Simulation summary

compound	space group	case	lab value	method	remark	result
Hf₂RhCu₃	P4mm	-	-	PET-MAD-S 1.6 (machine-learned potential)	-	polycrystalline shear modulus in the Voigt-Reuss-Hill approximation 34.84 GPa; Hill-averaged Young's modulus 96.48 GPa; elastic stiffness c11 148.6 GPa; elastic stiffness c12 138.5 GPa; elastic stiffness c13 116.3 GPa; elastic stiffness c33 223.7 GPa
KYZnCl₆	P312	-	-	BEEF-vdW	-	cell volume per atom 30.0 A^3/atom
InGa4AlN6	Pmm2	-	-	PET-MAD-S 1.6 (machine-learned potential)	-	polycrystalline shear modulus in the Voigt-Reuss-Hill approximation 100.8 GPa; Hill-averaged Young's modulus 255.9 GPa; Poisson's ratio (Voigt–Reuss–Hill average) 0.269; theoretical Vickers hardness (H_v, empirical model) 15.23 GPa; polycrystalline longitudinal elastic wave velocity v_l 7.348 km/s; S-wave velocity of the polycrystalline material 4.133 km/s
SrPbF₆ (strontium hexafluoroplumbate(IV))	R3̄	-	-	HSE06	-	calculated lowest direct band-gap energy E_dir 5.048 eV
Pb₄Sn₂Se₅Te	P3m1	at 2 GPa	-	optB88-vdW	-	cell volume per atom 29.7 A^3/atom
Ag2HgSiSTe3	Cm	-	-	MS-PBEl	-	harmonic mean of the directional hole effective masses 0.185 m_e
ScHI₂	R3m	+1.5% shear strain between [1-100] and [0001]	-	LDA	-	calculated band gap E_g 1.81 eV
Cd₂TaN₃	C2/m	-	-	DSH	-	calculated band gap E_g 2.07 eV
Ni₉AuSn₂	P4/mmm	-	-	PET-OMat-S (machine-learned potential)	-	formation energy from the elements -0.08 eV/atom
Au₂MoO₄	Fd3̄m	-	-	HLE17	-	harmonic mean of the directional hole effective masses 2.757 m_e
Sc₃CuAu	P2/m	-	-	PBEsol	-	cell volume per atom 20.3 A^3/atom
MnFe₃Si₄	R3	-	-	PBEsol	-	formation energy from the elements -0.62 eV/atom
Ca2TeF2	P-3m1	-1.5% biaxial strain in the (11-20) plane, other dimensions held	-	LDA	doubtful	harmonic mean of the directional hole effective masses 0.549 m_e
Mg₂ScPd₉	R3̄m	at 8 GPa	-	PBEsol	-	near-Fermi-level density of states (DOS, window half-width ≈ 0.4 eV) 0.624 states/eV per atom
WMo₂VSe₈	P3m1	-	-	vdW-DF2	-	formation energy from the elements -0.55 eV/atom
PbSn₂Se₃	Immm	-	-	PET-OMat-S (machine-learned potential)	-	cell volume per atom 28.5 A^3/atom
Mn₂Ge	P6₃/mmc	-1% uniaxial strain along [0001]	-	PBEsol	-	average Poisson strain 0.091 %
Ta₂Ge₃	C2/m	-	-	MACE-MPA-0 (machine-learned potential)	-	bulk elastic modulus 186 GPa
AgNi₃Al₄	P4/mmm	-	-	SevenNet-0 (machine-learned potential)	-	polycrystalline shear modulus in the Voigt-Reuss-Hill approximation 34.56 GPa; Hill-averaged Young's modulus 95.98 GPa; elastic stiffness c11 154.3 GPa; elastic stiffness c12 133.0 GPa; elastic stiffness c13 132.9 GPa; elastic stiffness c33 195.2 GPa
AuRhGeS₄	Imma	-	-	SCAN+rVV10	-	threshold energy for strong absorption (10 per micrometer) 1.440 eV; reflectance at 589 nm 40.54 %; n(589 nm) 4.060; optical extinction coefficient at a wavelength of 589 nm 1.308; n(193 nm) 2.053; optical extinction coefficient at a wavelength of 193 nm 1.824
Os₃O₆Br₅Cl	Fmm2	+2% uniaxial strain along [100], other dimensions held	-	r2SCAN+D3(BJ)	-	near-Fermi-level density of states (DOS, window half-width ≈ 0.4 eV) 0.680 states/eV per atom; energy difference ΔE with respect to the unstrained lattice 5.601 meV/atom; uniaxial normal stress (compression negative) 4.436 GPa
C₁₅H₁₀O₂	P1̄	at 2 GPa	C15H10O2 (P-1) at ambient pressure: volume = 9.78 Å³/atom (296 K, diffraction)	r2SCAN+D3(BJ)-ATM	-	cell volume per atom 8.4 A^3/atom
Ni₄Cu₃Ag₂	Imm2	-	-	r2SCAN	-	near-Fermi-level density of states (DOS, window half-width ≈ 0.2 eV) 0.903 states/eV per atom; spin polarisation in the vicinity of the Fermi level -61.17 %; largest single-site spin moment (m_max) 0.436 μ_B
Sr₂CrSbO₆	C2/m	spins 120° spiral	-	LDA	-	magnetization M 0.00 μ_B/atom
Lu4Te3S4	C2/m	-	-	OFR2	doubtful: it includes the strain energy of another functional's geometry	formation energy from the elements -1.76 eV/atom
Cd₆S₂SeTe₃	Cm	-2% biaxial strain in the (001) plane	-	AM05	-	harmonic mean of the directional hole effective masses 0.159 m_e; energy difference ΔE with respect to the unstrained lattice 4.245 meV/atom; mean in-plane stress σ_∥ (positive = tensile) -1.116 GPa
Ta₂Sn₃Te₁₀	P3̄m1	+1% biaxial strain in the (0001) plane	-	r2SCAN+D3(BJ)	-	unit cell dimension a 4.000 Å; length of lattice vector c 33.41 Å; crystal density 7.152 g/cc; nearest-neighbor distance averaged over all atoms 2.892 Å; minimum first-shell distance around Te 2.849 Å; longest center-to-vertex distance in the Te coordination polyhedron 2.923 Å
Ta₂Co₃Al	Cmmm	-	-	r2SCAN	-	formation energy from the elements -0.18 eV/atom
wurtzite ZnSe	P63mc	-3% uniaxial strain along [11-20]	unstrained ZnSe (phase not stated): hole mass = 0.6 m_e (300 K, zincblende and wurtzite not distinguished)	LDA	-	harmonic mean of the directional hole effective masses 0.243 m_e; energy difference ΔE with respect to the unstrained lattice 5.462 meV/atom; uniaxial normal stress (compression negative) -2.693 GPa
TiW2TaSi4	Pmm2	-	-	PBEsol	-	formation energy from the elements -0.29 eV/atom
Sc₃IrZn₂	I4/mmm	I4/mmm order with 67% unlike pairs	-	r2SCAN	-	near-Fermi-level density of states (DOS, window half-width ≈ 0.4 eV) 0.526 states/eV per atom; configurational energy (P4/mmm ordering taken as zero) -20.25 meV/atom
PbGeSi₄N₈	I4̄	-	-	rSCAN	-	harmonic mean of the directional hole effective masses 1.494 m_e